DFT results

Experiment gives NaGe3P3 (Pmc21) an optical gap of 2.06 eV (at an unstated temperature, by diffuse reflectance).
Task: estimate the MS2 result for NaGe3P3 in Pmc21.
Answer: calculated widest gap near the Fermi level 1.480 eV and calculated gap between filled and empty levels 1.480 eV

Q: What does BLYP give for body-centered cubic V?
A: The density of states within about 0.4 eV of the Fermi level is 1.702 states/eV per atom.